Formula & Symmetry & Case & Method & Remark & Result & experimental value \\
\hline
KFeCr2O8 & C2/m & - & DFT (PBE) & - & unit-cell parameter a 8.945 Å; lattice parameter b 5.529 Å; c 7.835 Å; crystal density 2.806 g/cm3; average nearest-neighbour interatomic distance 1.782 Å; β (conventional cell) 93.03 ° & - \\
cubic trizirconium tetranitride (Zr₃N₄) & Fd-3m & - & DFT-LDA & - & m_e* 0.24 m₀ & - \\
monoclinic TiNiGe₂Si₂ & C2 & - & DFT (PBEsol) & - & volume 14 Å3/atom & - \\
monoclinic In₃AlAs₂Bi₂ & Cm & - & PET-OMat-S (machine-learned potential) & without LO-TO splitting & highest Γ-point phonon frequency 307 1/cm & - \\
trigonal Hf₃S₄Se₂ & P-3m1 & +1% biaxial strain in the (0001) plane & hybrid DFT (HSE06) & - & theoretical lowest direct bandgap 1.798 eV & - \\
orthorhombic ordered Sn₀.₂₅Ge₀.₇₅O₂ & Cmmm & - & GLLB-SC & - & m_e* 0.24 m₀ & - \\
Ag2TaNbO6 & P4/m & - & DFT (PBE) & - & m_e* 0.41 m₀ & - \\
monoclinic RuPt₃Ni₄Si₈ & Pm & - & DFT (r2SCAN) & - & DOS within ~0.4 eV of E_F 0.276 states/eV per atom & - \\
SnWS4 & - & sheet & rSCAN & - & work function 6.1 eV & - \\
FePtPdNi & Pmmm & -2% uniaxial strain along [001] & DFT (PBE) & - & volume 14 Å3/atom & - \\
trigonal CdHgSTe & P3m1 & +1% uniaxial strain along [0001] & PBE0 & - & theoretical band gap 0.5 eV & - \\
monoclinic Pd₃Pt₂NiSi₃ & Pm & - & SevenNet-l3i5 (machine-learned potential) & - & volume 14 Å3/atom & - \\
orthorhombic ordered PdIn₀.₅Al₁.₅ & Fmm2 & +2% biaxial strain in the (100) plane, other dimensions held & MACE-MPA-0 (machine-learned potential) & - & strain energy per atom 9.423 meV/atom; mean in-plane stress σ_∥ (positive = tensile) 4.136 GPa & - \\
tetragonal CaFe₂S₄ & I4₁/amd & - & HSEsol & - & net magnetic moment μ 0.0 μB per atom & - \\
tetragonal ordered Sn₀.₅Si₀.₅C & P-4m2 & +1.6% biaxial strain in the (001) plane & DFT (PBE) & without LO-TO splitting & highest Γ-point phonon frequency 667 1/cm & - \\
trigonal Ag₂AuAl & P3m1 & at 2.5 GPa & DFT (r2SCAN) & doubtful & Fermi velocity averaged over the Fermi surface 11.63 10⁵ m/s & - \\
Ti3SnSe8 & - & sheet & HSEsol & doubtful: the run may have ended in a false, metastable or unconverged electronic or spin state & theoretical lowest direct bandgap 0.204 eV & - \\
Co3Fe & C2/m & +2.4% biaxial strain in the (001) plane & SevenNet-0 (machine-learned potential) & - & volume 11 Å3/atom & - \\
PbSiP2 & P3m1 & - & RPBE+D3 & - & volume 27 Å3/atom & - \\
monoclinic In₃Ga₃N₄As₂ & Cm & +1% biaxial strain in the (001) plane & DFT (PBEsol) & - & DOS within ~0.4 eV of E_F 0.085 states/eV per atom; mean in-plane stress σ_∥ (positive = tensile) 1.320 GPa & - \\
Mo5Ge3 & P63/mcm & - & DFT (PBEsol) & - & volume 15 Å3/atom & - \\
cubic molybdenum monocarbide & - & - & DFT (PBE) & - & crystal density 8.601 g/cm3; average nearest-neighbour interatomic distance 2.184 Å; unit-cell parameter a 4.369 Å; avg. NN distance at the Mo site (6 neighbors) 2.184 Å & density 9.15 g/cm³ (fcc), a = 4.28 Å (α, cubic) \\
orthorhombic ordered Ge₀.₇₅Si₀.₂₅ & Pmn2₁ & +0.75% uniaxial strain along [001] & MACE-MPA-0 (machine-learned potential) & - & volume 23 Å3/atom & - \\
orthorhombic ordered Sn₀.₅Ge₀.₅Te & Pmn2₁ & +1.6% biaxial strain in the (010) plane & DFT (r2SCAN) & - & theoretical lowest direct bandgap 0.548 eV & - \\
La-123 (LaBCO) & - & at 7.5 GPa & DFT (r2SCAN) & - & distance from O to its farthest first-shell neighbor 1.951 Å; change in cell volume -5.199 % & - \\
CdZnSSe & R3m & - & PET-OMat-S+D3(BJ) (machine-learned potential) & - & volume 24 Å3/atom & - \\
tetragonal Fe₃Co₃Pb₂C₂ & P-4m2 & - & PET-OMat-S (machine-learned potential) & - & formation energy 0.3 eV atom⁻¹ & - \\
tetragonal FePt₂Ni₅ & P4/mmm & +1.5% biaxial strain in the (001) plane & DFT (PBEsol) & - & net magnetic moment μ 0.8 μB per atom & - \\
rock-salt SrS & Fm-3m & - & DFT (PBE) & - & volume 28 Å3/atom & volume 27.26 Å³/atom (diffraction) \\
monoclinic Fe₅CoNi₂B₈ & Pm & +2% uniaxial strain along [100] & DFT (PBEsol) & - & net magnetic moment μ 0.2 μB per atom & - \\
rhombohedral Na₂Hf₃Cl₈ & R3m & +1.5% biaxial strain in the (11-20) plane & PBE0@PBE & - & theoretical band gap 1.6 eV & - \\
cubic ordered InSb₀.₂₅P₀.₇₅ & P-43m & - & DFT-LDA & - & unit-cell parameter a 5.991 Å; crystal density 5.203 g/cm3; average nearest-neighbour interatomic distance 2.576 Å; d_min(Sb–first shell) 2.719 Å; distance from Sb to its farthest first-shell neighbor 2.719 Å & - \\